According to r2SCAN+rVV10, Li$_{7}$Co$_{2}$F$_{11}$ in P-1, #2 (remark: the magnetic order is undecided) has a highest magnetic moment on any atom of 2.57 μ_B, a saturation magnetisation μ_0M_s of 0.37 T and a lowest energy among non-FM spin configurations, referenced to FM of 0.0 meV per magnetic atom. According to r2SCAN+D4, Cd(OH)$_{2}$ in Pna2$_{1}$, #33 has a density of 4.89 g/cm³ and an energy above the lowest-energy combination of other phases of 25 meV per atom. In experiments on Cd(OH)2 (hexagonal, P-3m1), the density is 4.79 g/cm³. According to PBE+U, ZnVO$_{3}$ in Cmcm, #63 (remark: the magnetic order is undecided) has a net magnetic moment μ of 0.20 μB/atom. According to r2SCAN meta-GGA, GdRh$_{2}$GeSi in I4mm, #107 has a net magnetic moment μ of 0.00 μB/atom. According to r2SCAN meta-GGA, Ti2NbAu in Ama2 has an E$_{f}$ of -0.33 eV per atom. At the r2SCAN meta-GGA level, GdScS$_{3}$ in Pnma, #62 shows a cell volume per atom of 21.6 A^3/atom. In experiments on GdScS3 (Pnma), the volume is 21.24 Å³/atom (diffraction). At the r2SCAN meta-GGA level, BaSi$_{7}$P$_{10}$ in P1, #1 shows a G of 41.3 GPa and a Young's modulus of elasticity of 101 GPa. At the r2SCAN+rVV10 level, Rb$_{6}$CdO$_{4}$ in P6$_{3}$mc, #186 shows a theoretical band gap E$_{g}$ of 1.89 eV. At the r2SCAN meta-GGA level, BaPtF5 in P-1 shows a cell volume per atom of 15.7 A^3/atom. At the r2SCAN+U level, Ba$_{8}$Mn$_{13}$Pd$_{3}$O$_{40}$ in P-1, #2 shows an E$_{f}$ of -2.08 eV per atom. According to r2SCAN+rVV10, NaLuCl$_{4}$ in P2/c, #13 has a wavenumber of the strongest IR band of 268 cm⁻¹, an I$_{IR}$ of the most intense line of 182 km/mol per formula unit, a total IR intensity per unit volume of 5.77 km/mol per Å³ and a highest Γ-point phonon frequency without LO–TO splitting of 300 cm⁻¹. According to r2SCAN+rVV10, RbAuS$_{3}$ in C2/c, #15 has a G of 6 GPa and a Young's modulus of elasticity of 17 GPa.